Task: estimate the DFT (r2SCAN) result for LaCrOTe2 in Pnma.
Answer: site magnetic moment (max.) 2.63 μB, magnetization 0.00 T and magnetic energy difference ΔE = E_other − EFM (lowest-energy other order) -7 meV per magnetic atom

Task: estimate the DFT (r2SCAN) result for La2Fe2Ni15 in R-3m.
Answer: site magnetic moment (max.) 3.01 μB, magnetization 0.63 T, magnitude of the spin polarization at the Fermi level 62 % and magnetic energy difference ΔE = E_other − EFM (lowest-energy other order) 16 meV per magnetic atom

Task: estimate the DFT (r2SCAN) result for Pa2Co6B in Fm-3m (remark: the magnetic order is undecided).
Answer: site magnetic moment (max.) 0.23 μB, magnetization 0.07 T and magnitude of the spin polarization at the Fermi level 90 %

Q: What does DFT (r2SCAN) give for Nd3Mg3AgCd2 in P-62m (remark: 4f moments left out; the magnetic order is undecided)?
A: The site magnetic moment (max.) is 0.14 μB, the magnetization is 0.08 T and the magnitude of the spin polarization at the Fermi level is 29 %.

Task: estimate the r²SCAN+U result for ilinskite (NaCu5O2(SeO3)2Cl3).
Answer: site magnetic moment (max.) 0.69 μB, magnetization 0.00 T and magnetic energy difference ΔE = E_other − EFM (lowest-energy other order) -8 meV per magnetic atom

Task: estimate the r²SCAN+D4 result for NbTe5 in Cmcm.
Answer: site magnetic moment (max.) 0.51 μB, magnetization 0.00 T, magnitude of the spin polarization at the Fermi level 0.00 % and magnetic energy difference ΔE = E_other − EFM (lowest-energy other order) -10 meV per magnetic atom

Q: What does r²SCAN+U give for SrCu3Ti4O12 in Im-3?
A: The site magnetic moment (max.) is 0.69 μB, the magnetization is 0.00 T and the magnetic energy difference ΔE = E_other − EFM (lowest-energy other order) is -3 meV per magnetic atom.

Task: estimate the DFT (r2SCAN) result for W3Fe3C in Fd-3m.
Answer: site magnetic moment (max.) 2.70 μB, magnetization 1.02 T, magnitude of the spin polarization at the Fermi level 3 % and magnetic energy difference ΔE = E_other − EFM (lowest-energy other order) 115 meV per magnetic atom

Task: estimate the DFT (r2SCAN) result for Nd6NpO12 in R-3 (remark: 4f moments left out; the magnetic order is undecided).
Answer: site magnetic moment (max.) 1.04 μB, magnetization 0.04 T and magnetic energy difference ΔE = E_other − EFM (lowest-energy other order) 0.0 meV per magnetic atom

Measurements on CaMnO3 (orthorhombic perovskite, Pnma) find an ordered moment of 2.75 μB (for Mn).
Q: What does r²SCAN+U give for calcium manganate (CaMnO3) in R-3?
A: The site magnetic moment (max.) is 2.64 μB, the magnetization is 0.00 T and the magnetic energy difference ΔE = E_other − EFM (lowest-energy other order) is -22 meV per magnetic atom.

Q: What does DFT (r2SCAN) give for Fe3Co4Ga in R-3m?
A: The site magnetic moment (max.) is 3.06 μB, the magnetization is 1.91 T, the magnitude of the spin polarization at the Fermi level is 100 % and the magnetic energy difference ΔE = E_other − EFM (lowest-energy other order) is 85 meV per magnetic atom.

Q: What does DFT (r2SCAN) give for GdNpTe4 in P4mm (remark: the magnetic order is undecided)?
A: The site magnetic moment (max.) is 7.04 μB, the magnetization is 0.71 T, the magnitude of the spin polarization at the Fermi level is 16 % and the magnetic energy difference ΔE = E_other − EFM (lowest-energy other order) is 4 meV per magnetic atom.

Q: What does r²SCAN+rVV10 give for niobium ditelluride (NbTe2) in P-6m2 (remark: the magnetic order is undecided)?
A: The site magnetic moment (max.) is 0.62 μB, the magnetization is 0.06 T, the magnitude of the spin polarization at the Fermi level is 25 % and the magnetic energy difference ΔE = E_other − EFM (lowest-energy other order) is 0.0 meV per magnetic atom.

Task: estimate the DFT (r2SCAN) result for NbFeGe in P-62m.
Answer: site magnetic moment (max.) 2.47 μB, magnetization 0.00 T, magnitude of the spin polarization at the Fermi level 0.00 % and magnetic energy difference ΔE = E_other − EFM (lowest-energy other order) -141 meV per magnetic atom

Task: estimate the DFT (r2SCAN) result for Sc6Al2O in Fm-3m (remark: the magnetic order is undecided).
Answer: site magnetic moment (max.) 0.14 μB, magnetization 0.00 T, magnitude of the spin polarization at the Fermi level 0.00 % and magnetic energy difference ΔE = E_other − EFM (lowest-energy other order) -1 meV per magnetic atom

Q: What does DFT (r2SCAN) give for Ca6Cr2N6H in R-3 (remark: the magnetic order is undecided)?
A: The site magnetic moment (max.) is 1.04 μB and the magnetization is 0.00 T.

Q: What does DFT (r2SCAN) give for Fe6BP in P21/m?
A: The site magnetic moment (max.) is 2.72 μB, the magnetization is 1.92 T, the magnitude of the spin polarization at the Fermi level is 39 % and the magnetic energy difference ΔE = E_other − EFM (lowest-energy other order) is 48 meV per magnetic atom.

Experiment gives CaMn2O4 (Pbcm) an ordered moment of 3.6 μB (orthorhombic, for Mn, 4.2 K).
Task: estimate the r²SCAN+U result for CaMn2O4 marokite.
Answer: site magnetic moment (max.) 3.30 μB, magnetization 0.00 T and magnetic energy difference ΔE = E_other − EFM (lowest-energy other order) -33 meV per magnetic atom

Q: What does DFT (r2SCAN) give for ferric titanate (Fe2TiO5) in Cmc2_1?
A: The site magnetic moment (max.) is 3.75 μB, the magnetization is 0.00 T and the magnetic energy difference ΔE = E_other − EFM (lowest-energy other order) is -236 meV per magnetic atom.

Q: What does DFT (r2SCAN) give for UFeSi in Pnma (remark: the magnetic order is undecided)?
A: The site magnetic moment (max.) is 2.05 μB, the magnetization is 0.12 T and the magnitude of the spin polarization at the Fermi level is 12 %.

Task: estimate the DFT (r2SCAN) result for Sc5Si2S2 in Cmce.
Answer: site magnetic moment (max.) 0.26 μB, magnetization 0.13 T, magnitude of the spin polarization at the Fermi level 12 % and magnetic energy difference ΔE = E_other − EFM (lowest-energy other order) 6 meV per magnetic atom

Q: What does r²SCAN+U give for olivine MnFeSiO4?
A: The site magnetic moment (max.) is 4.22 μB, the magnetization is 0.00 T and the magnetic energy difference ΔE = E_other − EFM (lowest-energy other order) is -18 meV per magnetic atom.

Q: What does DFT (r2SCAN) give for Sc3Al in P63/mmc?
A: The site magnetic moment (max.) is 0.38 μB, the magnetization is 0.22 T, the magnitude of the spin polarization at the Fermi level is 51 % and the magnetic energy difference ΔE = E_other − EFM (lowest-energy other order) is 7 meV per magnetic atom.

In experiments on GdTiO3 (Pnma), the saturation moment per atom is 1.2 μB (single crystal, magnetometry).
Task: estimate the DFT (r2SCAN) result for GdTiO3 in Pnma.
Answer: site magnetic moment (max.) 6.80 μB, magnetization 1.19 T and magnetic energy difference ΔE = E_other − EFM (lowest-energy other order) -35 meV per magnetic atom